Calculated properties

1. As₂GeK₂ (space group Ibam): r2SCAN volume 30.9 Å³/atom [measured: volume 30.58 Å³/atom (diffraction)]
2. NiSc₄Te (space group Pnma): r2SCAN volume 21.1 Å³/atom
3. neodymium niobate (NdNbO₄) (space group C2/c): HSE06 volume 13.3 Å³/atom [measured: volume 13.22 Å³/atom (diffraction)]
4. NbW4 (space group R-3m): r2SCAN volume 16.2 Å³/atom
5. Sb₂SeSn₂Te₄ (space group P-3m1): HSE06+D3 volume 29.5 Å³/atom
6. Cs₃SbSe₃ (space group P2₁3): r2SCAN+rVV10 volume 41.8 Å³/atom [measured: volume 42.44 Å³/atom (diffraction)]
7. Cd₃Hg₂S₄Se (space group I-4m2): r2SCAN+rVV10 volume 25.9 Å³/atom
8. AsCdIn₃Te₄ (space group P1): r2SCAN+rVV10 volume 33.6 Å³/atom